Calculated properties

At the DFT-LDA level, ZnBa₂TeO₆ (No. 225) shows a mean atomic volume of 12.9 A^3/atom.
At the MACE-MPA-0 (machine-learned potential) level, Sn₂SSe (No. 12) shows a mean atomic volume of 26.4 A^3/atom.
According to PBE0, LaLuO₃ (lanthanum lutetium oxide) (No. 187) has a mean atomic volume of 20.0 A^3/atom.
According to GGA-PBEsol, TiRuRhAl intermetallic (No. 216) has a mean atomic volume of 13.6 A^3/atom.
According to MACE-MPA-0 (machine-learned potential), Ga₃AlP₄ (gallium aluminum phosphide) (No. 6) has a mean atomic volume of 21.0 A^3/atom.
According to GGA-PBEsol, MoRh intermetallic (No. 187) has a mean atomic volume of 14.3 A^3/atom.
At the GGA-PBEsol level, GeSi2C2Sn (P3m1) shows a mean atomic volume of 15.4 A^3/atom.
According to HSE, AlSb (F-43m) (+1% uniaxial strain along [110]) has a mean atomic volume of 29.5 A^3/atom. Experimentally, unstrained AlSb (F-43m) has a volume of 28.86 Å³/atom (diffraction).
According to GGA-PBEsol, V₆GeSn₅ (No. 156) (remark: doubtful) has a mean atomic volume of 23.4 A^3/atom.
According to HSE, Rh3Co2 (I4/mmm) (remark: doubtful) has a mean atomic volume of 13.3 A^3/atom.
At the GGA-PBEsol level, HfV₂C₂ (hafnium vanadium carbide) (No. 166) shows a mean atomic volume of 11.4 A^3/atom.
According to GGA-PBEsol, PbLa₂TiO₆ (lead lanthanum titanium oxide) (No. 14) has a mean atomic volume of 14.4 A^3/atom.